Computed values

We ran DFT-PBE on zinc-blende gallium(III) arsenide [F4̄3m] and found that its volume per atom is 23.8 Å3/atom. In the lab, GaAs (F-43m) shows a volume of 22.59 Å³/atom (diffraction).
When trigonal GaIn₃SSe₃ [P3m1] is calculated with SevenNet-l3i5+D3(BJ) (machine-learned potential), the volume per atom is 27.6 Å3/atom.
When tetragonal IScSe₂Sn [I4̄m2] (+2% [001] uniaxial strain) is calculated with revPBE, the volume per atom is 35.6 Å3/atom.
We ran PBE+D3(BJ) on hexagonal silicon dioxide [P6₂22] (-1.5% (112̄0) biaxial strain) and found that its volume per atom is 13.7 Å3/atom. In the lab, unstrained SiO2 (P6222) shows a volume of 13.23 Å³/atom (diffraction).
When HfTi3Si4 [Pmmm] is calculated with DFT-PBEsol, the volume per atom is 14.9 Å3/atom.
When rhombohedral BIn₂N₅Sc₂ [R3m] is calculated with MACE-MPA-0 (machine-learned potential), the volume per atom is 11.1 Å3/atom.
When skutterudite CeOs₄P₁₂ is calculated with PET-OMat-S (machine-learned potential), the volume per atom is 15.8 Å3/atom.
We ran DFT (LDA) on monoclinic Br₃I₃Zr₂ [Pm] and found that its volume per atom is 32.1 Å3/atom.
When rhombohedral C₂N₃Nb₅ [R3̄m] (at p = 8 GPa) is calculated with SevenNet-l3i5 (machine-learned potential), the volume per atom is 10.9 Å3/atom.
We ran DFT-PBEsol on orthorhombic BrI₂PbRb [Pmmm] (at p = 3 GPa) and found that its volume per atom is 37.5 Å3/atom.
We ran PW91 on cubic niobium monocarbide and found that its volume per atom is 11.2 Å3/atom. Experimentally, it has a volume of 11.16 Å³/atom (diffraction).
When zinc-blende aluminum nitride is calculated with PBE+D3(BJ), the volume per atom is 10.4 Å3/atom. Experiment gives AlN (P63mc) a volume of 10.43 Å³/atom (diffraction).
When monoclinic Ge₃Ni₃PtSi [Pm] (-0.8% [001] uniaxial strain) is calculated with DFT-PBEsol, the volume per atom is 13.6 Å3/atom.
We ran DFT-PBEsol on tetragonal YRh₂Si₂ (yttrium rhodium silicide) [I4/mmm] (at p = 4 GPa) and found that its volume per atom is 15.6 Å3/atom.
When tetragonal CsPb₄As₃ (cesium lead arsenide) [P4/mmm] is calculated with DFT-PBE, the volume per atom is 36.6 Å3/atom.
We ran PET-MAD-S 1.6 (machine-learned potential) on AlNi [C2/m] and found that its volume per atom is 11.9 Å3/atom. When AlNi (Pm-3m) is measured, the volume is 11.96 Å³/atom (diffraction).
We ran PET-MAD-S 1.6 (machine-learned potential) on marcasite-type ruthenium diphosphide [Pnnm] and found that its volume per atom is 14.6 Å3/atom. Measurements on it find a volume of 14.42 Å³/atom (diffraction).
We ran SevenNet-l3i5 (machine-learned potential) on BaSr2MgGe2O8 [P-3m1] (-4.5% biaxial strain in the (0001) plane) and found that its volume per atom is 13.4 Å3/atom.
We ran PBE+D3(BJ) on orthorhombic AlB₃N₄ [Imm2] and found that its volume per atom is 9.8 Å3/atom.
When monoclinic AlBNP [Cm] (+0.5% [001] uniaxial strain) is calculated with DFT-PBEsol, the volume per atom is 11.8 Å3/atom.
When orthorhombic Ni₃Fe intermetallic [Pmmn] is calculated with DFT-PBEsol, the volume per atom is 10.6 Å3/atom. In experiments on Ni3Fe (Pm-3m), the volume is 11.14 Å³/atom (diffraction).
We ran MACE-MPA-0 (machine-learned potential) on trigonal Bi₄P₂SeTe₅ [P3m1] (-2% (101̄0) biaxial strain) and found that its volume per atom is 31.9 Å3/atom.
When hexagonal barium zirconium selenide is calculated with DFT-PBE, the volume per atom is 29.0 Å3/atom.
When tetragonal AgNa₂N (silver sodium nitride) [P4/mmm] is calculated with PBE+D3(BJ), the volume per atom is 23.1 Å3/atom.